Simulation summary

| formula | symmetry | functional | cell volume per atom [Å³/atom] | experiment |
|---|---|---|---|---|
| Cd2 Se4 Sn1 | I-4, tetragonal | PET-OMAD-S (machine-learned potential) | 27.7 | - |
| CsRbCd2P2 | C2/m | r2SCAN | 31.5 | - |
| Ag2 S2 Se2 Sn1 Sr1 | C2, monoclinic | r2SCAN | 25.6 | - |
| CuBSSe | I212121 | r2SCAN | 15.4 | - |
| Y2Ru3Ni | R-3m | MACE-MPA-0 (machine-learned potential) | 17.5 | - |
| Sb2 Zn1 | P21/c, monoclinic | PBEsol | 30.4 | - |
| Ge3 Pd1 Sr1 | Fmm2, orthorhombic | PBEsol | 20.2 | - |
| calcium tungsten oxide | P2/c, monoclinic | PET-OMat-S+D3(BJ) (machine-learned potential) | 13.2 | CaWO4 (I41/a): volume = 13.03 Å³/atom (diffraction) |
| ordered Mg0.5Zn0.5Ag | Fm-3m, cubic | r2SCAN | 16.6 | volume = 16.78 Å³/atom (diffraction) |
| Mo1 Sb1 Ti2 | P4/mmm, tetragonal | PBEsol | 16.8 | - |
| Ag1 Hf1 K1 S3 | Cmcm, orthorhombic | HSE06 | 23.1 | - |
| Ca2PtPd | Fm-3m | r2SCAN | 21.0 | - |
| niobium(IV) telluride | P-6m2, hexagonal | r²SCAN+D3(BJ) | 26.6 | NbTe2 (C2/m): volume = 26.20 Å³/atom (diffraction) |
| ordered CdS0.2Te0.6Se0.2 | Cm, monoclinic | PET-MAD-S 1.6 (machine-learned potential) | 25.6 | - |
| WPd3 | Fmmm | SOGGA | 14.4 | - |
| Ga1 Hg1 I1 Te1 | P3m1, trigonal | PET-OMat-S+D3(BJ) (machine-learned potential) | 32.9 | - |
| Hf2S2TeSe | Imm2 | PET-MAD-S 1.6 (machine-learned potential) | 26.1 | - |
| Co2 Ga1 Y2 | C2/c, monoclinic | r²SCAN+rVV10 | 18.1 | - |
| Al1 Y2 Zn2 | P4/mbm, tetragonal | PBEsol | 20.9 | - |
| Co1 Mo1 P2 | P63/mmc, hexagonal | PBEsol | 12.8 | - |
| Al2 Co1 Pt1 | P21, monoclinic | HSE06 | 13.7 | - |
| N4 Sc1 Zr4 | I4/m, tetragonal | r2SCAN | 13.4 | - |
| O6 Sn1 Sr2 Ti1 | Fm-3m, cubic | rigid-ion Morse (force field) | 12.7 | - |
| Fe8 Zn1 | I4/mmm, tetragonal | PBEsol | 11.1 | - |
| Br4 Cl1 Cs2 Hf1 I1 | I4mm, tetragonal | vdW-DF-cx | 36.1 | - |
| Ga3 Mo2 Ta4 Zn1 | Amm2, orthorhombic | PBEsol | 15.8 | - |
| Al1 Co3 Y2 | R-3m, rhombohedral | r2SCAN | 15.7 | - |
| HfNbAu | P4/nmm | r2SCAN | 18.8 | - |
| Cl4 N6 S1 Se3 V2 | P1, triclinic | PET-OMat-S+D3(BJ) (machine-learned potential) | 18.8 | - |
| Ba2 Ca1 O6 Tc1 | I4/m, tetragonal | r2SCAN | 14.6 | - |
| Co2 Nb1 | Cmcm, orthorhombic | MACE-MPA-0 (machine-learned potential) | 12.8 | Co2 Nb1 (Fd-3m): volume = 12.95 Å³/atom (diffraction) |
| Si4 Sr5 | C2/m, monoclinic | r²SCAN+D3(BJ)-ATM | 29.0 | - |